Simulation summary

LaPtAl3 (space group I4mm) was studied in r2SCAN meta-GGA, where its volume equals 20.4 Å³ per atom. As measured, Lu2O3 (Ia-3) has a volume of 14.04 Å³/atom (diffraction). Within r2SCAN meta-GGA, Lu2O3 (space group Ia-3, No. 206) is found to have a volume of 13.9 Å³ per atom. Experiment gives K2Zn6O7 (P42nm) a volume of 13.20 Å³/atom (diffraction). Within r2SCANh, K2Zn6O7 (space group P42/mnm) is found to have a volume of 12.9 Å³ per atom. Sr5Cr5O14 (space group Cm, No. 8) was studied in r2SCAN+U, where its volume equals 12.6 Å³ per atom. Within r2SCAN meta-GGA, α-MgPd3 is found to have a volume of 15.2 Å³ per atom. Ti3RhC2 (space group P63/mmc, No. 194) was studied in r2SCAN meta-GGA, where its volume equals 11.8 Å³ per atom. ScAsS (space group Pnma) was studied in r2SCAN+rVV10, where its volume equals 18.0 Å³ per atom. Ca6PbO8 (space group Fm-3m, No. 225) was studied in r2SCAN meta-GGA, where its volume equals 14.7 Å³ per atom. Within r2SCAN+rVV10, La3AgO (space group Cmcm, No. 63) is found to have a volume of 25.3 Å³ per atom. Within r2SCAN+rVV10, BaCu2SnS4 (space group P3121, No. 152) is found to have a volume of 22.8 Å³ per atom. CdZnSeS (space group R3m, No. 160) was studied in r2SCAN+rVV10, where its volume equals 23.7 Å³ per atom. Within r2SCAN+U, MgFeTi(PO4)3 (space group R3c, No. 161) is found to have a volume of 12.0 Å³ per atom. Experiment gives LiSr4B3N6 (Im-3m) a volume of 14.80 Å³/atom (diffraction). LiSr4B3N6 (space group Im-3m, No. 229) was studied in r2SCAN+rVV10, where its volume equals 14.6 Å³ per atom. Within r2SCAN+rVV10, Ca2GeS4 (space group Pnma) is found to have a volume of 25.0 Å³ per atom. Within r2SCAN+rVV10, YTlSn (space group I41/amd, No. 141) is found to have a volume of 25.9 Å³ per atom. Within r2SCAN meta-GGA, ZrCuSiAs-type LaZnAsO (space group P4/nmm, No. 129) is found to have a volume of 19.0 Å³ per atom. Within r2SCAN meta-GGA, ThCu4Al8 (space group I4/mmm, No. 139) is found to have a volume of 15.4 Å³ per atom. When InTe (Fm-3m) is measured, the volume is 29.22 Å³/atom (diffraction). Within r2SCAN meta-GGA, InTe-II is found to have a volume of 30.2 Å³ per atom. Within HSE06 hybrid DFT, MgPtAu2O4 (space group P2/m, No. 10) is found to have a volume of 12.8 Å³ per atom. Within r2SCAN meta-GGA, Co3Ir (space group Pm-3m, No. 221) is found to have a volume of 12.1 Å³ per atom. Within r2SCAN meta-GGA, Mg3Rh4Sb (space group R-3m, No. 166) is found to have a volume of 15.1 Å³ per atom. Sr2MnZrO6 (space group Fm-3m, No. 225) was studied in r2SCAN+U, where its volume equals 12.4 Å³ per atom. TiNb2C2 (space group R-3m, No. 166) was studied in DFT (PBEsol), where its volume equals 12.2 Å³ per atom. Sc3GeN2 (space group C2/m, No. 12) was studied in r2SCAN meta-GGA, where its volume equals 14.2 Å³ per atom. Measurements on MgAl2O4 (Fd-3m) find a volume of 9.87 Å³/atom (diffraction). normal spinel MgAl2O4 was studied in r2SCAN0, where its volume equals 9.2 Å³ per atom. Within r2SCAN+rVV10, Cd2AsBr (space group I-42d, No. 122) is found to have a volume of 30.6 Å³ per atom. FeNiAs (space group Pm) was studied in r2SCAN meta-GGA, where its volume equals 12.8 Å³ per atom. Within r2SCAN meta-GGA, Ba2SrSeO6 (space group Fm-3m, No. 225) is found to have a volume of 14.7 Å³ per atom. Within HSE06 hybrid DFT, SnVO4 (space group Cmmm, No. 65) is found to have a volume of 10.8 Å³ per atom. Within r2SCAN meta-GGA, KTbTe4 (space group P4/nbm, No. 125) is found to have a volume of 34.5 Å³ per atom. AgCuZnSnTe4 (space group I-4, No. 82) was studied in r2SCAN+rVV10, where its volume equals 29.8 Å³ per atom. Within r2SCAN+U+rVV10, Mg2VCl6 (space group C2/m, No. 12) is found to have a volume of 22.0 Å³ per atom.